Simulation summary

[PET-OMAD-S (machine-learned potential)] chalcopyrite CdGeP2 [I-42d]: volume per atom = 22 Å³ per atom [experiment: volume 22.15 Å³/atom (diffraction)]
[MACE-MPA-0 (machine-learned potential)] Nb₂Tl [I4/mmm]: wavenumber of the lowest-lying optical phonon at the Brillouin zone centre (negative if imaginary) = 103.9 cm-1
[HSE03] GeSi7C2 [R3m], -3% biaxial strain in the (0001) plane: theoretical electronic band gap = 0.0 eV
[r²SCAN] Zr₃MnO [Pm3̄m], -2% uniaxial deformation along [110]: total magnetic moment per atom = 0.6 Bohr magnetons per atom
[GGA-PBEsol] CaPdNiP2 [I-4m2]: elastic modulus C33 = 232.4 GPa, elastic modulus C44 = 71.28 GPa, ħω_p (directional average) = 4.812 eV, unscreened plasma energy in the basal plane = 4.307 eV, Drude plasma frequency for light polarized along c = 5.690 eV, bulk resistivity × MFP, directional mean = 12.26 10⁻¹⁶ Ω m²
[LDA] PbWF₆ [Fm3̄m], lattice fixed to that of CaWF₆ (remark: without LO-TO splitting): highest Γ-point phonon frequency = 793 cm-1
[PET-OMat-S (machine-learned potential)] NbCu [P4/mmm]: elastic modulus C44 = 80.35 GPa, Poisson's ratio ν_H in the Hill approximation = 0.365, polycrystalline longitudinal sound velocity = 4.740 km s⁻¹, shear sound speed (polycrystalline) = 2.184 km s⁻¹, θ_D^el = 295.9 K
[r²SCAN] In₆SbPTe₄ [C2/m] (remark: without LO-TO splitting): highest Γ-point phonon frequency = 197 cm-1
[mBEEF] NaAsSe₂ [R3̄m]: formation enthalpy = -0.5 eV per atom
[r²SCAN] SiC [I212121], at 15 GPa (remark: without LO-TO splitting): highest Γ-point phonon frequency = 923 cm-1 [experiment: SiC (3C (zinc blende), F-43m) at ambient pressure: highest zone-centre phonon 797.5 cm⁻¹ (292 K, FTIR reflectance)]
[HSE] Ga₇PSb₆ [I4̄m2]: theoretical direct gap E_g,dir = 0.770 eV, m_h* (harmonic average over directions) = 0.102 mₑ
[GGA-PBEsol] Zr3Pb [P63/mmc], on the lattice of Zr3Ga: average DOS within approximately ±0.2 eV of the Fermi level = 0.744 states/eV per atom
[r²SCAN] K₃Sc₂AlSb₃H₃ [R3]: theoretical direct gap E_g,dir = 1.807 eV
[BEEF-vdW] CuAlSn₂O₆ [R3] (remark: doubtful: the average over energy may be far from the value at the Fermi level itself, and can even change the other way): average DOS within approximately ±0.2 eV of the Fermi level = 0.765 states/eV per atom
[r²SCAN] TiSiC2 [P3m1], at 12 GPa: change in cell volume = -5.825 %
[PBEsol+D3(BJ)] Au₃Ga [Pm3̄m]: average DOS within approximately ±0.4 eV of the Fermi level = 0.388 states/eV per atom
[r²SCAN] La₂IrGaSb [P4/mmm]: volume per atom = 29 Å³ per atom
[r²SCAN] In₂Al₂N₃As [Pmm2], lattice fixed to that of Ga₂Al₂N₃As: average DOS within approximately ±0.2 eV of the Fermi level = 0.074 states/eV per atom
[HSE] LaAgCdSb2 [P3m1], +3% shear strain between [11-20] and [1-100]: theoretical electronic band gap = 0.5 eV
[r²SCAN] Mo₂CuRh [Pmm2]: average DOS within approximately ±0.2 eV of the Fermi level = 0.689 states/eV per atom, mean carrier speed at the Fermi energy = 4.087 10⁵ m/s, ħω_p (directional average) = 5.341 eV, bulk resistivity × MFP, directional mean = 8.589 10⁻¹⁶ Ω m²
[HSEsol] MgZnSb2O7 [C2] (remark: doubtful: it includes the strain energy of another functional's geometry): mixing energy relative to Mg₂Sb₂O₇ and Zn₂Sb₂O₇ in the C2/m structure = 3.199 meV/atom
[GGA-PBEsol] Ca₂RhN₂ [I4/mmm]: bulk elastic modulus = 93 GPa
[SevenNet-0+D3(BJ) (machine-learned potential)] Th3S3H3IBr2 [Cm] (remark: doubtful: it relaxed to a cell whose proportions differ from the given one's by over 8%): bulk elastic modulus = 47 GPa
[vdW-DF-C09] Sr₃Sc₂Cu₂O₅Se₂ [I4/mmm] (remark: doubtful: it includes the strain energy of another functional's geometry): formation enthalpy = -2.7 eV per atom
[r²SCAN+SOC] Mo2Pd5Ir [Amm2]: volume per atom = 15 Å³ per atom
[r²SCAN+rVV10] MgGeSe₂ [P6₃mc]: theoretical electronic band gap = 1.4 eV
[r²SCAN] ordered Mg₀.₄Cd₀.₆S [Imm2]: maximum distance from Cd to its first-shell neighbors = 2.551 Å
[r²SCAN] KSe [P6₃/mmc]: wavenumber of the lowest-lying optical phonon at the Brillouin zone centre (negative if imaginary) = 41.56 cm-1
[LDA] RbCdIrBr₄Cl₂ [C2]: theoretical electronic band gap = 1.7 eV
[GGA-PBEsol] MgCd₂HgS₄ [Amm2]: CBM effective mass = 0.11 mₑ
[r²SCAN] Hf₂Ti₂AsSb [I4mm]: average DOS within approximately ±0.4 eV of the Fermi level = 0.567 states/eV per atom, highest Γ-point phonon frequency of the simulation cell = 334.9 cm-1
[HSE12s] BaGeO [R-3m]: theoretical electronic band gap = 0.0 eV